At the RS-DDH+SOC level, C4H6O2Se2 (P-1) shows a theoretical E_g (direct) of 3.840 eV.
When C4H8N2O3 (P21) at ambient pressure is measured, the optical gap is 4.95 eV (powder, 300 K, optical absorption onset). According to HSE06+D3, C4H8N2O3 (P21) (at 3 GPa) has a theoretical electronic band gap of 6.01 eV.
At the LDA level, tetragonal Au6CrHf (P4/mmm) (remark: not the ground state) shows a net spin moment of 0.59 μB per atom.
At the PBEsol level, FeRu3 (I4/mmm) (remark: not the ground state; without LO-TO splitting) shows a highest Γ-point phonon frequency of 227 1/cm.
According to r2SCAN, orthorhombic HgAgF5 (Immm) has an atomic volume of 16.4 Å³/atom.
At the PBEsol level, orthorhombic Pb2SrSe3 (Immm) shows a direction-averaged hole mass m_h (harmonic mean) of 0.230 mₑ, a Hill shear modulus of 27.29 GPa, a Hill Young's modulus E_H of 69.46 GPa, a VRH Poisson's ratio of 0.273 and a speed of sound (longitudinal, polycrystalline) of 3.518 km/s.
At the LDA (VWN) level, hexagonal AlIrLu (P-62m) shows a density of states N(E) averaged over approximately E_F ± 0.2 eV of 0.617 states/eV per atom.
At the LDA level, A15 niobium stannide (Pm-3n) shows a density of states N(E) averaged over approximately E_F ± 0.2 eV of 1.504 states/eV per atom.
According to r2SCAN, Ag8In2Sb (C2/m) (remark: doubtful: it includes the strain energy of another functional's geometry) has a formation energy from the elements of 0.09 eV per atom.
Experiment gives unstrained YSi2 (phase not stated) a band gap of 0 eV (metallic, no gap). At the HSE06 level, AlB2-type yttrium disilicide (under uniaxial strain of +2% in the [0001] direction) shows a theoretical electronic band gap of 0.00 eV.
At the r2SCAN level, tetragonal Bi2RhIrBa2F2 (P-4m2) shows a formation energy from the elements of -1.82 eV per atom.
At the MS2 level, orthorhombic TiZr2HfO8 (C222) ((010) in-plane biaxial strain of -3%) shows a theoretical electronic band gap of 3.74 eV.
According to r2SCAN, Ti5ZnPb2 (I4/mmm) (on the lattice of Ti5ZnGa2) has a density of states N(E) averaged over approximately E_F ± 0.2 eV of 0.900 states/eV per atom.
According to WC, monoclinic Cd5SnSe3TeS2 (Cm) (under +4.5% shear between [010] and [100]) has a density of states N(E) averaged over approximately E_F ± 0.4 eV of 0.097 states/eV per atom.
According to vdW-DF-C09, tetragonal Pb2GeO4 (lead orthogermanate) (I4/mmm) has a formation energy from the elements of -1.42 eV per atom.
At the HSE06 level, hexagonal Os3YB2 (P6/mmm) shows a lowest optical-branch frequency at the BZ center (negative for an imaginary mode) of -40.46 1/cm.
At the HSE06 level, Al6GaP4As3 (R3m) (+1.6% biaxial strain in the (0001) plane) shows a theoretical electronic band gap of 1.91 eV.
At the r2SCAN level, rhombohedral Sr3SiN3 (R-3) shows a formation energy from the elements of -1.08 eV per atom.
According to EAM (force field), rhombohedral Al4AgNi2 (R3m) (remark: doubtful: it relaxed to a cell whose proportions differ from the given one's by over 8%) has a Hill shear modulus of 36.40 GPa, a Hill Young's modulus E_H of 97.37 GPa, an elastic stiffness c11 of 158.3 GPa, an elastic stiffness c12 of 78.37 GPa, an elastic stiffness c13 of 67.85 GPa and an elastic stiffness c33 of 154.4 GPa.
At the SevenNet-l3i5 (machine-learned potential) level, hexagonal Ag2BaGe3 (P6/mmm) shows a lowest optical-branch frequency at the BZ center (negative for an imaginary mode) of -54.11 1/cm.
According to r2SCAN+rVV10, tetragonal XeF2 (xenon(II) fluoride) (I4/mmm) (under uniaxial strain of -1.5% in the [001] direction) has a conduction-band effective mass of 1.37 mₑ.
According to PBEsol, orthorhombic Ga2AuAgS4 (P2221) has a unit-cell edge length a of 5.600 Å, a lattice parameter b of 10.57 Å, a lattice constant c of 5.625 Å, a density ρ of 5.713 g cm⁻³ and an average nearest-neighbor distance of 2.333 Å.
At the r2SCAN-L level, orthorhombic Ga3InPNSb2 (Pmm2) (at the lattice parameters of InGa3PNAs2) shows a density of states N(E) averaged over approximately E_F ± 0.2 eV of 0.186 states/eV per atom.
At the r2SCAN level, orthorhombic Al2CoFe5 (Pbam) shows a density ρ of 6.749 g cm⁻³, an average nearest-neighbor distance of 2.465 Å, a unit-cell edge length a of 5.017 Å, a lattice parameter b of 9.873 Å, a lattice constant c of 3.895 Å and an average of the 12 shortest interatomic distances from the Al site of 2.596 Å.